Task: estimate the PET-OMat-S (machine-learned potential) result for MgPd2O3 in Immm.
Answer: highest Γ-point phonon frequency of the simulation cell 408.2 1/cm

Task: estimate the DFT (LDA) result for PtSnS in Pca21.
Answer: average electron effective mass 0.20 mₑ

Task: estimate the hybrid DFT (HSE06) result for WC-type ruthenium monoboride (-2% equibiaxial strain in (10-10)).
Answer: DOS within ~0.2 eV of EF 0.203 states/eV per atom, average vF 8.885 10⁵ m/s, strain energy Es 19.50 meV atom⁻¹ and average in-plane stress (σxx + σyy)/2 (tensile > 0) -16.37 GPa

Task: estimate the DFT (PBEsol) result for B11 TiAu in P4/nmm.
Answer: ΔHf -0.48 eV atom⁻¹

Q: What does BEEF-vdW give for calcium pyrophosphate in C2/m?
A: The volume is 13.6 Å³/atom.
When Ca2P2O7 (P41) is measured, the volume is 12.27 Å³/atom (diffraction).

Task: estimate the DFT (PBEsol) result for HfMo2VC4 in I4/mmm.
Answer: bulk modulus K 318 GPa

Q: What does PET-OMat-S (machine-learned potential) give for Al6C3TeS2 in C2?
A: The bulk modulus K is 99 GPa.

Q: What does Stillinger-Weber (force field) give for Cd3Hg2Se5 in R3m ((10-10)-plane biaxial strain: +1%, cell clamped out of plane) (remark: without LO-TO splitting)?
A: The highest-frequency Γ mode without LO–TO splitting is 250 1/cm.